cubic MgPt (space group #198)
functional: TPSS
density of electronic states g(E) within roughly 0.2 eV on either side of the Fermi level: 0.405 states/eV per atom

fcc Ni
functional: GGA-PBE
density of states at the Fermi level: 1.690 states/eV per atom
mean Fermi velocity ⟨vF⟩: 2.962 10⁵ m/s
spin polarisation of the electronic states near the Fermi level: -79.21 %
maximum local spin moment: 0.673 Bohr magnetons
expt.: ordered moment 0.62 μB (for Ni, neutron scattering)

orthorhombic LiPTeO6 (space group #74)
functional: r²SCAN
density: 4.195 g/cc
⟨dNN⟩: 1.793 Å
a-axis length: 6.367 Å
lattice constant b: 6.963 Å
unit cell dimension c: 9.339 Å
⟨dNN⟩ (P site, 6-fold coordination): 1.692 Å

monoclinic AlB4N3Sb2 (space group #8)
functional: GGA-PBEsol
volume: 13.3 Å3/atom

rhombohedral Sb2Te3 (space group #166), (0001) in-plane biaxial strain of +0.5%
functional: PBE+D3(BJ)
elastic strain energy: 0.333 meV per atom
average of the two in-plane principal stresses (tension taken as positive): 0.365 GPa

rhombohedral ScGa3O6 (space group #146)
functional: GGA-PBE
electron effective mass: 0.31 m₀

hexagonal InSn (space group #194), (11-20) in-plane biaxial strain of -0.5%
functional: PBE+D3
remark: doubtful
density of electronic states g(E) within roughly 0.2 eV on either side of the Fermi level: 0.553 states/eV per atom
mean Fermi velocity ⟨vF⟩: 10.73 10⁵ m/s

orthorhombic Ga2In3AlN6 (space group #25), under an applied pressure of 4 GPa
functional: PET-MAD-S 1.6 (machine-learned potential)
volume: 10.6 Å3/atom

hexagonal ZrMoN2 (space group #187)
functional: r²SCAN+D3(BJ)+SOC
density of electronic states g(E) within roughly 0.2 eV on either side of the Fermi level: 0.355 states/eV per atom
mean Fermi velocity ⟨vF⟩: 2.563 10⁵ m/s

zinc-blende SiGe (space group #216)
functional: HSE
theoretical electronic band gap: 1.25 eV
expt.: Si0.5Ge0.5 (alloy, amorphous): optical gap 1.45 eV (film, hydrogenated a-Si,Ge:H, about 50 at.% Ge, glow discharge, Tauc plot)

orthorhombic Ba2ZrTiO6 (space group #25), (001) in-plane biaxial strain of -2.25%
functional: GGA-PBE
a-axis length: 4.054 Å
lattice constant b: 8.012 Å
unit cell dimension c: 4.346 Å
density: 5.995 g/cc
⟨dNN⟩: 2.129 Å
d_min(O–first shell): 1.809 Å

rhombohedral Ge9Si5 (space group #160)
functional: GGA-PBEsol
volume: 21.7 Å3/atom

monoclinic NaLiAg2In4S8 (space group #5), biaxially strained by +4.5% in the (001) plane, cell otherwise fixed
functional: CHGNet 0.3.0+D3(BJ) (machine-learned potential)
elastic strain energy: 22.34 meV per atom
average of the two in-plane principal stresses (tension taken as positive): 2.922 GPa

cubic BaSrTi2O6 (space group #225), (110) in-plane biaxial strain of -1.2%
functional: CHGNet 0.3.0 (machine-learned potential)
volume: 12.5 Å3/atom

monoclinic B3Al5N8 (space group #8)
functional: GGA-PBEsol
⟨dNN⟩ (B site, 4-fold coordination): 1.660 Å

tetragonal IrNi (space group #123)
functional: PET-OMat-S (machine-learned potential)
isotropic shear modulus μ (Hill approximation): 124.1 GPa
aggregate Young's modulus Y (VRH): 322.2 GPa
elastic constant C11: 439.9 GPa
elastic constant C12: 176.4 GPa
elastic constant C13: 213.8 GPa
elastic constant C33: 319.9 GPa